Simulation summary

According to HSE06@PBE, MgZnAl<sub>4</sub>O<sub>8</sub> [F-43m, no. 216] ((001) plane strained biaxially by +3.6%, remaining dimensions unchanged) has a computed smallest direct gap of 5.481 eV. According to GGA-PBE, an ultrathin sheet of WMoTe<sub>4</sub> (in-plane uniaxial ε = +1.5%, ⊥ shortest lattice translation, other dimensions kept constant) has a computed smallest direct gap of 1.115 eV. According to GGA-PBEsol, MgZnO<sub>2</sub> [P4/mmm, no. 123] (uniaxial strain ∥ [110]: +1.5%) has a computed smallest direct gap of 2.734 eV. In experiments on MgZnO2 (alloy, P63mc), the band gap is 4.5 eV (film). At the PBE+D4 level, Mg<sub>3</sub>ZnO<sub>4</sub> [Pm-3m, no. 221] shows a computed smallest direct gap of 3.366 eV. According to GGA-PBEsol, Na<sub>3</sub>Cl<sub>2</sub>Br [P-6m2, no. 187] ((0001) in-plane biaxial strain of +1.5%) has a computed smallest direct gap of 3.865 eV. At the GW (G₀W₀@LDA) level, Sc<sub>2</sub>GaN<sub>3</sub> [P-3m1, no. 164] shows a computed smallest direct gap of 3.124 eV. At the GGA-PBE level, Zr<sub>3</sub>Si<sub>3</sub>N<sub>8</sub> [R3, no. 146] (uniaxial strain ∥ [0001]: +1.6%) shows a computed smallest direct gap of 2.430 eV. At the GFN1-xTB (tight binding) level, Ge<sub>3</sub>Si<sub>11</sub> [Imm2, no. 44] (uniaxial strain ∥ [100]: +1.5%) shows a computed smallest direct gap of 0.319 eV. At the r²SCAN level, Mg2ZnO3 [P-3m1] (-1.2% biaxial strain in the (0001) plane) shows a computed smallest direct gap of 4.068 eV. At the HSE06@PBE level, PbZnS<sub>2</sub> [P3m1, no. 156] shows a computed smallest direct gap of 2.395 eV. At the GGA-PBE level, ScBN<sub>2</sub> [Pna2<sub>1</sub>, no. 33] shows a computed smallest direct gap of 1.925 eV. At the HSE06@PBE level, LuGaO<sub>3</sub> [I4/mcm, no. 140] shows a computed smallest direct gap of 5.378 eV.